Simulation summary

We ran rigid-ion Morse (force field) on Ruddlesden-Popper Sr2TiO4 [I4/mmm] (remark: without LO-TO splitting) and found that its highest Γ-point phonon frequency is 691 cm^-1. When it is measured, the highest zone-centre phonon is 578 cm⁻¹ (powder, Raman).

When Fe2CoNi [Pmm2] is calculated with EAM (force field) (remark: doubtful: it relaxed to a cell whose proportions differ from the given one's by over 8%; without LO-TO splitting), the highest Γ-point phonon frequency is 314 cm^-1.